crystal	space group	case	method	remark	result	lab value
Ni2Ge (dinickel germanide)	P63/mmc, no. 194	at 15 GPa	DFT (LDA)	-	average DOS within approximately ±0.2 eV of the Fermi level 0.582 states/eV per atom	-
gamma-nickel	-	-	DFT-PBE	-	magnetization M 0.64 μB per atom	saturation moment per atom = 0.6 μB (bulk value)
ScBa2NbO6	P4/mmm	on the lattice of ScPb2NbO6	DFT-PBEsol	without LO-TO splitting	top zone-centre optical mode 769 cm-1	-
Ge2SSe3	C2, no. 5	-1% biaxial strain in the (100) plane	revPBE	-	average volume per atom 30.0 Å^3/atom	-
Mg3Cd4SeTe6	Cm, no. 8	-2% biaxial strain in the (001) plane	PBEsol+D3	-	average volume per atom 31.3 Å^3/atom	-
IrCo	R-3m, no. 166	+3.6% uniaxial strain along [11-20]	DFT (LDA)	-	c-axis lattice parameter 12.24 angstrom; crystallographic density Dx 16.88 g/cm^3; mean nearest-neighbour (NN) spacing 2.544 angstrom; minimum first-shell coordination distance d_min of Ir 2.544 angstrom; longest Ir–X distance (X = first-shell neighbor) 2.706 angstrom; strain averaged over the two transverse directions -0.858 %	-
tetragonal PbTiO3	P4mm	-	MACE-MPA-0 (machine-learned potential)	-	elastic tensor component C44 32.95 GPa; isotropic Poisson ratio (VRH) 0.263; longitudinal wave velocity of the polycrystalline aggregate 4.302 km s⁻¹; polycrystalline shear wave velocity 2.439 km s⁻¹; elastic Debye temperature θD 331.7 K	C44 = 65 GPa (perovskite, 300 K, Brillouin scattering), Poisson's ratio = 0.2 (perovskite, ceramic, approximate), Debye temperature = 337 K (polycrystal, calorimetric, specific heat)
CoPtCu	I4mm, no. 107	-	DFT (r2SCAN)	-	average volume per atom 12.8 Å^3/atom	-
body-centered tetragonal zinc(II) oxide	-	at 3 GPa	DFT (LDA)	without LO-TO splitting	top zone-centre optical mode 630 cm-1	ZnO (P63mc): highest zone-centre phonon = 552 cm⁻¹ (the silent B1 mode, at 10 K, by inelastic neutron scattering, on a single crystal)
Na2Nb2O3Se3	R3, no. 146	-	hybrid DFT (HSE06)	-	calculated lowest direct band-gap energy E_dir 1.485 eV	-
Sn3S5Se	P3m1, no. 156	at 1.5 GPa	DFT (LDA)	-	average volume per atom 21.2 Å^3/atom	-
SrGa2As2	P21/c, no. 14	-2% biaxial strain in the (001) plane	MACE-MPA-0 (machine-learned potential)	-	average volume per atom 24.4 Å^3/atom	-